DFT results

## Pb₂FeNbO₆ (space group Fm-3m), alternating spin-up and spin-down (001) planes
GGA-PBEsol results
density: 9.253 g/cm³
mean distance to the nearest neighbour: 2.085 Å
lab value: PbNb0.5Fe0.5O3 (alloy, rhombohedral perovskite, R3m): density 8.47 g/cm³ (ceramic, 298 K, X-ray density, X-ray diffraction)

## Al₃AsP₂ (space group P3m1)
PET-OMat-S (machine-learned potential) results
remark: without LO-TO splitting
highest zone-center phonon: 427 cm-1

## BaTiO3 (space group Amm2), -2.4% biaxial strain in the (001) plane
GGA-PBEsol results
remark: without LO-TO splitting
highest zone-center phonon: 547 cm-1
lab value: unstrained BaTiO3 (Amm2): highest zone-centre phonon 532 cm⁻¹ (Raman scattering)

## CuPt-ordered InGaP₂
GGA-PBEsol results
hole mass (harmonic mean over directions): 0.160 m_e